Computed values

PBEsol gives In3Al2P3As2 (Imm2, no. 44) a V/N of 24.3 Å3/atom.
vdW-DF3-opt2 gives InNiSb (F-43m, no. 216) a C44 of 28.23 GPa, a Poisson's ratio (Voigt–Reuss–Hill average) of 0.330, a longitudinal acoustic velocity (polycrystalline average) of 4.034 km/s, an aggregate shear-wave velocity VS of 2.031 km/s and a Debye temperature derived from elastic moduli of 248.7 K.
HSE06 gives RbPbH2 (C2, no. 5) a V/N of 31.2 Å3/atom.
r²SCAN predicts that rhombohedral GeTe (pressurized to 2 GPa) (remark: doubtful) has a lattice thermal conductivity (κxx + κyy + κzz)/3 at room temperature of 4.359 W/(m·K), a lattice thermal conductivity perpendicular to the c axis at room temperature of 4.898 W/(m·K) and an average κL at room temperature (isotopically pure) of 4.492 W/(m·K). Experimentally, GeTe (R3m) at ambient pressure has a thermal conductivity of 4.4 W/(m K). Experimentally, GeTe (rhombohedral, R3m) has a thermal conductivity of 3.37 W/(m K) (polycrystal, 7.8e+20 carriers per cm³, 298 K, lattice part).
HSE06+BSE predicts that AlBN2 (R3m, no. 160) (pressurized to 1.5 GPa) has a refractive index at λ = 589 nm from the Bethe–Salpeter equation of 2.264.
r2SCAN+SOC gives YV2Ga2 (I4/mmm, no. 139) (pressurized to 5 GPa) a density of states N(E) averaged over approximately EF ± 0.2 eV of 0.874 states/eV per atom.
PBEsol gives CsGeSbBr6 (P312) an electron band mass of 0.63 mₑ.
GFN1-xTB (tight binding) gives SnSi2 (Imma) (-0.75% biaxial strain in the (001) plane) a V/N of 24.5 Å3/atom.
optB88-vdW predicts that α-Sn (Fd-3m, no. 227) (strained +2.25% in shear between [110] and [001]) has a calculated Eg of 0.00 eV. In the lab, unstrained Sn (α (gray tin), Fd-3m) shows a band gap of 0.0 eV (zero-gap).
PBEsol predicts that Sc2CuIn (P4/mmm, no. 123) has a mean ρ0 × λ over crystal directions of 13.37 10⁻¹⁶ Ω m², a basal-plane ρλ of 12.34 10⁻¹⁶ Ω m², a ρλ figure of merit for c-axis transport of 16.05 10⁻¹⁶ Ω m², a Poisson's ratio (Voigt–Reuss–Hill average) of 0.286, a longitudinal acoustic velocity (polycrystalline average) of 4.933 km/s and an aggregate shear-wave velocity VS of 2.700 km/s.
PET-MAD-S 1.6+D3(BJ) (machine-learned potential) gives Cs3K2AuSb2 (R-3m, no. 166) an incompressibility of 17 GPa.
LDA predicts that Zr4GeC2S (P-6m2) has a density of states N(E) averaged over approximately EF ± 0.2 eV of 0.333 states/eV per atom.
WC gives NbCuNi6 (Cmmm, no. 65) a density of states N(E) averaged over approximately EF ± 0.4 eV of 1.236 states/eV per atom.
rev-vdW-DF2 predicts that CaAuSi (P-6m2, no. 187) has an E_f of -0.69 eV atom⁻¹.
AM05 gives CaSiTeO6 (P-6c2, no. 188) (+3% strain applied along the [0001] axis) a V/N of 12.3 Å3/atom.
PBEsol gives Y2ZrNiCu2Al3 (Amm2, no. 38) a V/N of 17.5 Å3/atom.
LDA predicts that AgGa7 (Fm-3m) has an E_f of 0.02 eV atom⁻¹.
MS0 gives Al3B2As5 (R3m, no. 160) ((10-10) biaxial strain, ε = -1.2%) a V/N of 18.9 Å3/atom.
r²SCAN gives In3AlAs2SbP (Cm, no. 8) an electron band mass of 0.06 mₑ.
PBEsol gives RhAl7 (P4/mmm, no. 123) a density of states N(E) averaged over approximately EF ± 0.2 eV of 0.337 states/eV per atom.
r²SCAN gives Co4NiPtGa6 (I4/mmm) (at 15 GPa) (remark: without LO-TO splitting) an ω_max(Γ) of 329 1/cm.
optB88-vdW predicts that B20 NiSi (P213, no. 198) has a calculated Eg of 0.00 eV. When NiSi (Pnma) is measured, the band gap is 0 eV (a metal, no gap).
HSE06 gives Zr2AgGa (P4/mmm) an incompressibility of 110 GPa.
PBEsol gives Rb2TaF4 (Fmmm) (remark: doubtful: the cells may differ in a second way, such as a distortion that only some of them made, so their differences needn't come from the stated change) a highest zone-center phonon frequency of the computed cell of 449.2 1/cm.